Computed values

W₂MoN₃ (P6̄m2) was studied in DFT-PBEsol, where its volume per atom equals 10.1 Å^3/atom.

Within MACE-MPA-0 (machine-learned potential), SnP (tin monophosphide) (P3̄m1) (remark: doubtful: it relaxed to a cell whose proportions differ from the given one's by over 8%) is found to have a volume per atom of 25.1 Å^3/atom.

Within PBEsol+D3, ordered In₀.₅Al₀.₅N (Pmn2₁) is found to have a volume per atom of 12.6 Å^3/atom.

Bi₅SbSeTe₈ (Cm) was studied in PBE+D3(BJ), where its volume per atom equals 32.5 Å^3/atom.

Within DFT-PBEsol, antifluorite lithium selenide is found to have a volume per atom of 17.6 Å^3/atom. Experiment gives Li2Se (Fm-3m) a volume of 18.05 Å³/atom (diffraction).

BaSrRhO₄ (I4mm) was studied in DFT-PBEsol, where its volume per atom equals 14.1 Å^3/atom.

Mg₂AgAu (P4/mmm) was studied in PBE+D4, where its volume per atom equals 17.8 Å^3/atom.

beta-lithium aluminide (Fd3̄m) was studied in DFT-PBE, where its volume per atom equals 16.1 Å^3/atom.

LaScAl₂O₆ (Imm2) was studied in DFT-PBEsol, where its volume per atom equals 10.2 Å^3/atom.

HfWO₄ (Cmmm) was studied in SevenNet-l3i5 (machine-learned potential) (remark: doubtful: it relaxed to a cell whose proportions differ from the given one's by over 8%), where its volume per atom equals 12.5 Å^3/atom.

PdSe₂ (palladium diselenide) (Pa3̄) was studied in DFT-PBE, where its volume per atom equals 20.5 Å^3/atom. Experimentally, PdSe2 (Pbca) has a volume of 21.20 Å³/atom (diffraction).

Within SevenNet-0 (machine-learned potential), Ba₃HfO₅ (I4/mcm) is found to have a volume per atom of 19.4 Å^3/atom.